Calculated properties

anatase (TiO2) / Buckingham (force field) / mean atomic volume: 11.3 Å³/atom [measured: volume = 11.37 Å³/atom (298 K, diffraction)]